Computed values

Formula & Symmetry & System & Method & Remark & Result & measured \\
\hline
Bi$_4$S$_3$Te$_3$ & C2/m, monoclinic & freestanding sheet, 1 layer & hybrid DFT (HSE06) & - & computed smallest direct gap 1.253 eV & bulk Bi2Te1.5S1.5 (alloy, R-3m): band gap 0.2 eV (ARPES at 10-80 K) \\
Ga$_6$Te$_3$SeS$_2$ & - & freestanding sheet & DFT (LDA) & doubtful & electron affinity 3.93 eV & - \\
wurtzite ZnO & P63mc & N substituting for O, 12.5% N & DFT-PBEsol & doubtful: the moment doesn't fit the electron count, so bands are partly filled on this k-mesh & computed widest gap near the Fermi level 0.512 eV; computed gap between filled and empty levels 0.000 eV & undoped ZnO (P63mc): band gap 3.2 eV (bulk) \\
TlBiSeTe & R3m & (11-20) surface, 8.7 Å film & PBE0@PBE & - & electron affinity 3.26 eV & - \\
MgAgAs-type ScAuSn & - & - & r2SCAN+rVV10 & - & volume 22.2 Å³ per atom & volume 22.04 Å³/atom (diffraction) \\
Cd$_2$P$_3$I & C2/c, monoclinic & - & revPBE & doubtful: it includes the strain energy of another functional's geometry & energy of formation -0.25 eV per atom & - \\
LuLa & P$\bar{6}$m2, hexagonal & - & DFT-PBEsol & without LO-TO splitting & top optical phonon 86 cm⁻¹ & - \\
trogtalite (cobalt diselenide) & - & (001) surface plane, 5.8 Å film & DFT (r2SCAN) & - & largest spin moment on one atom 1.077 μB & - \\